Benchmark for CsHgBr3 (Pm-3m)

Lattice constant a
- expt.: 5.78 Å (E2_1 (perovskite type))
- calculated, r2SCAN: 5.61 Å
- calculated, PBEsol: 5.546 Å

Volume
- expt.: 38.42 Å³/atom (diffraction)
- calculated, PET-OMat-S+D3(BJ) (machine-learned potential): 35.18 Å³/atom
- calculated, LAK: 36.59 Å³/atom
- calculated, r2SCAN+rVV10: 34.2 Å³/atom
- calculated, WC: 34.05 Å³/atom
- calculated, PW91: 36.79 Å³/atom
- calculated, PBE: 36.57 Å³/atom
- calculated, optB88-vdW: 35.29 Å³/atom
- calculated, PBE+D3(BJ): 35.24 Å³/atom
- calculated, PBEsol: 33.99 Å³/atom
- calculated, r2SCAN: 35.3 Å³/atom
- calculated, PET-OMAD-S (machine-learned potential): 33.86 Å³/atom
- calculated, PET-OMat-S (machine-learned potential): 36.79 Å³/atom
- calculated, LDA: 32.71 Å³/atom
- calculated, SCAN: 34.95 Å³/atom